Within HSE06, Ta replacing Ti in SnNbTi2 [P4/mmm] (on 1 of 16 sublattice sites) is found to have a density of states within about 0.4 eV of the Fermi level of 0.618 states/eV per atom. Ba substituting for Ca in CaSi2 [I41/amd] (1 in 10) was studied in r2SCAN, where its lattice constant a equals 4.311 Å, its lattice constant c equals 13.55 Å, its mean distance from the doped site to its 12 nearest neighbours equals 3.277 Å and its change in volume per atom equals 2.571 %. Within r2SCAN, Sn5Ge4Si [Cm] is found to have a lattice constant a of 14.28 Å, a lattice constant b of 4.306 Å and a lattice constant c of 10.54 Å. GaY3 [Cmmm] was studied in HSE06, where its elastic Debye temperature equals 269.1 K. Within PET-OMat-S (machine-learned potential), the (100) surface of CaCuAl [Pnma] (14.0 Å film) is found to have a surface energy of 0.96 J/m2. Zn3Cd4SeS6 [C2] (well-separated dopants) was studied in HSE06, where its lattice constant a equals 5.697 Å, its lattice constant b equals 40.44 Å, its lattice constant c equals 5.697 Å and its shortest distance between the two Se atoms equals 6.311 Å. TiNi [P31m] was studied in PBEsol, where its density of states within about 0.4 eV of the Fermi level equals 1.171 states/eV per atom and its largest spin moment on one atom equals 0.001 μB. Within rVV10, a neutral Ta vacancy (site 2 of 2) in MoNb2Ta2Se10 [R3m] (45-atom supercell) is found to have a density of states within about 0.4 eV of the Fermi level of 0.591 states/eV per atom. Within PBEsol, neutral interstitial N in La3PSe2 [P-3m1] (24-atom supercell) is found to have a density of states within about 0.4 eV of the Fermi level of 0.322 states/eV per atom. PbSi3 [P-4m2] was studied in r2SCAN, where its lattice constant a equals 4.070 Å and its lattice constant c equals 5.870 Å. A neutral Al-on-Cr antisite defect in Al4Cr2Zr [I4/mmm] (pure-element reservoirs, 28-atom supercell) was studied in OFR2 (remark: doubtful: it includes the strain energy of another functional's geometry), where its formation energy equals -0.10 eV. copper(I) tetracyanoborate [P-43m] was studied in optB86b-vdW, where its theoretical widest gap near the Fermi level equals 3.326 eV and its theoretical gap between filled and empty levels equals 3.326 eV. Within r2SCAN, the (0001) surface of Rh2Pd [P-3m1] (19.8 Å film) is found to have a work function of 5.30 eV. the (110) Al5NiFe4 surface [P4/mmm] (slab thickness = 8.1 Å) was studied in MACE-MPA-0 (machine-learned potential), where its surface energy equals 1.76 J/m2. Within r²SCAN+D3(BJ)-ATM, a neutral Cs vacancy in CsKS [P4/nmm] (24-atom cell) is found to have a net spin moment of the cell of 0.995 μB and a largest spin moment on one atom of 0.136 μB. A neutral Si-on-Pd antisite defect in PdTi2Si2 [C2/m] (30-atom supercell) was studied in AM05, where its density of states within about 0.4 eV of the Fermi level equals 0.596 states/eV per atom. Mo2V3TiHf [C2/m] was studied in r2SCAN, where its volume equals 15.5 Å³/atom. the (100) Pd3Pt surface [I4/mmm] (slab thickness = 3.9 Å) was studied in r2SCAN, where its work function equals 5.12 eV. Within HSE06, Y substituting for La in BaLa2O4 [Fd-3m] (1 in 8) is found to have a theoretical widest gap near the Fermi level of 4.841 eV and a theoretical gap between filled and empty levels of 4.841 eV. Experiment gives HgO (Pnma) a band gap of 1.9 eV (powder). Within optB88-vdW, cinnabar-type mercury(II) oxide is found to have a theoretical widest gap near the Fermi level of 1.085 eV and a theoretical gap between filled and empty levels of 1.085 eV. Within r2SCAN, the (110) Co5Fe surface [P4/mmm] (slab thickness = 10.4 Å) is found to have a mean distance to the nearest neighbour of 2.451 Å, a distance between the film's outermost nuclei of 8.803 Å and a shortest distance between two atoms of 2.437 Å. Within PBEsol, a neutral O vacancy in STO [R-3c] (40-atom supercell) (remark: doubtful: the moment doesn't fit the electron count, so bands are partly filled on this k-mesh) is found to have a net spin moment of the cell of 1.186 μB and a largest spin moment on one atom of 0.153 μB. Within r2SCAN, BiAuRb2Cs3Sb [R3m] is found to have an elastic Debye temperature of 106.9 K. Within PBEsol, a neutral Ru vacancy (site 1 of 2) in Ti4Ru2NiAl9 [P4mm] (32-atom cell) is found to have a density of states within about 0.4 eV of the Fermi level of 0.693 states/eV per atom.